We ran r²SCAN+rVV10 on monoclinic Fe2SeS2 (No. 15) and found that its net magnetization is 0.47 μ_B/atom.
We ran DFT-r2SCAN on orthorhombic strontium tin carbide SrSnC (No. 71) and found that its net magnetization is 0.00 μ_B/atom.
When the (14-50) surface plane of rhombohedral barium strontium iodide Ba6SrI14 (No. 148) is calculated with DFT-r2SCAN, the E_surf is 0.20 J m⁻².
When the (11-20) surface of NiAs-type CrSe (P63/mmc) is calculated with r²SCAN+rVV10, the E_surf is 0.82 J m⁻².
In the lab, P4O10 (amorphous) shows a cohesive energy of 1626.8 kcal/mol (atomization enthalpy at 298 K, thermochemical enthalpies). We ran diffusion Monte Carlo on cohesion (with LDA's fixed nodes) on orthorhombic P2O5 (No. 43) and found that its atomisation energy per atom calculated with diffusion QMC is 5.09 eV atom⁻¹.
When orthorhombic cesium strontium cadmium telluride Cs4SrCdTe4 (No. 23) is calculated with DFT-HSE06, the computed smallest direct gap is 2.98 eV.
We ran DFT-r2SCAN on orthorhombic YPt4In intermetallic (No. 65) and found that its net magnetization is 0.00 μ_B/atom.
We ran DFT-r2SCAN on orthorhombic copper aluminum oxide Cu3AlO6 (No. 51) (remark: the magnetic order is undecided) and found that its net magnetization is 0.14 μ_B/atom.
We ran r²SCAN+U on HgMnF4 (I41md) and found that its computed band gap E_g is 0.96 eV.
We ran r²SCAN+U+rVV10 on monoclinic bismuth copper oxide Bi3CuO6 (No. 10) and found that its mean atomic volume is 14.3 Å3/atom.
We ran r²SCAN+rVV10 on MgAu2S2 (I4/mmm) and found that its mean atomic volume is 20.3 Å3/atom.
We ran the RPA on two polymorphs on monoclinic AlPO4 (No. 4) and found that its RPA correction to ΔE relative to the starting polymorph is 0.0 meV/atom and its RPA energy relative to the starting structure is 0.0 meV/atom.
We ran DFT-r2SCAN on triclinic Al4BeMgSi2N8 (No. 1) and found that its E_f is -1.47 eV atom⁻¹.
When CaNF (P4/nmm) is calculated with DFT-r2SCAN, the largest site-resolved magnetic moment is 0.28 μ_B, the saturation magnetization is 0.00 T and the ferromagnetic stabilization energy relative to the lowest competing magnetic order is -69 meV per magnetic atom.
We ran r²SCAN+rVV10 on monoclinic niobium molybdenum telluride Nb2MoTe4 (No. 8) and found that its mean atomic volume is 24.8 Å3/atom.
We ran PBEsol+DMFT at 600 K with a fixed double counting on monoclinic niobium vanadium sulfide Nb2VS9 (No. 11) (double counting: fixed, bands: pbesol, kelvin: 600) and found that its smaller of the magnetic-ion shares of the valence and conduction band edge states in DMFT, taken as 0 when no gap exists or a wide band sets it is 0.00 %.
When hexagonal yttrium nickel arsenide Y2NiAs2 (No. 194) is calculated with DFT-r2SCAN, the net magnetization is 0.00 μ_B/atom.
We ran r²SCAN+rVV10 on monoclinic AuSbS3 (No. 11) and found that its E_f is -0.11 eV atom⁻¹.
When Mg4VO5 (I4/m) (double counting: following, bands: r2scan, kelvin: 600) is calculated with r²SCAN+DMFT at 600 K, paramagnetic, the DMFT band gap in the paramagnetic phase is 3.5 eV, the largest long-lived local moment along one axis in paramagnetic DMFT is 2.92 μ_B and the maximum DMFT instantaneous local moment √⟨m_z²⟩ is 2.99 μ_B.
When Cu2ZnO4 (Fd-3m) is calculated with DFT-HSE06, the computed band gap E_g is 1.68 eV.
When Sr3PbS (Cmcm) is calculated with DFT-r2SCAN (remark: the magnetic order is undecided), the largest site-resolved magnetic moment is 0.04 μ_B, the saturation magnetization is 0.03 T and the unsigned degree of spin polarisation at E_F is 69 %.
We ran r²SCAN+rVV10 on monoclinic bismuth aluminum oxide BiAl3O6 (No. 15) and found that its computed band gap E_g is 3.60 eV.
When BeO (P63mc) is measured, the volume is 6.90 Å³/atom (diffraction). When tetragonal beryllium oxide BeO (No. 109) is calculated with DFT-r2SCAN, the mean atomic volume is 8.7 Å3/atom.
We ran r²SCAN+rVV10 on monoclinic gold tungsten selenide AuWSe3 (No. 12) and found that its density is 9.22 g/cm³, its energy relative to competing phases is 30 meV/atom, its E_coh is 4.44 eV atom⁻¹ and its DOS at the Fermi level is 0.02 per eV per atom.